Simulation summary

silicon (Si) (No. 55) / GFN1-xTB (tight binding) / V/N: 22.8 A^3/atom; vs expt.: Si (Fd-3m): volume 20.02 Å³/atom (diffraction)
AlFeMnMo (No. 99) / LAK / V/N: 12.9 A^3/atom
PdAuSrSi2 (No. 119) / PET-OMAD-S (machine-learned potential) / V/N: 18.6 A^3/atom
Th2N2Se (No. 164) / DFT (r2SCAN) / V/N: 20.3 A^3/atom
1T-SiTe2 (P-3m1), +1% uniaxial strain along [11-20] / HSE06+D3(BJ) / V/N: 25.4 A^3/atom
NiMg2 (No. 12) / SevenNet-l3i5 (machine-learned potential) / V/N: 16.9 A^3/atom; vs expt.: NiMg2 (P6222): volume 17.25 Å³/atom (diffraction)
ZnHg2MgTe4 (No. 25) / hybrid DFT (HSE06) / V/N: 33.3 A^3/atom
CaTi2Ir3 (P4/mmm) / hybrid DFT (HSE06) / V/N: 16.5 A^3/atom
PbBrI (No. 166) / PET-OMAD-S+D3(BJ) (machine-learned potential) / V/N: 35.1 A^3/atom
MgLi2Br4 (No. 65) / DFT (r2SCAN) / V/N: 23.7 A^3/atom
SrInAlTe4 (P4/nbm) / DFT (r2SCAN) / V/N: 35.8 A^3/atom
In2AgSb (No. 8) / PET-OMAD-S (machine-learned potential) / V/N: 23.6 A^3/atom